Calculated properties

With r²SCAN+rVV10, we obtain for MgBeF4 (Cmcm) a calculated least direct gap of 8.21 eV. With HSE, we obtain for Bi2O2(TeO3) (#36) a calculated least direct gap of 2.50 eV. In the lab, Bi2O2(TeO3) (Aem2) shows a band gap of 3.21 eV. With r²SCAN, we obtain for La2O2(CO3) (#63) a calculated least direct gap of 4.31 eV. Calculations on SbAs3Te6 (#156) with HSE yield a calculated least direct gap of 0.49 eV. With HSE, we obtain for KAuSe2 (#127) a calculated least direct gap of 1.90 eV. Calculations on RbInTe2 (#140) with HSE yield a calculated least direct gap of 2.16 eV. With HSE, we obtain for LiNbOCl4 (C2) a calculated least direct gap of 3.78 eV. With r²SCAN+rVV10, we obtain for Ba3Th3Sb2As4 (#164) a calculated least direct gap of 0.49 eV.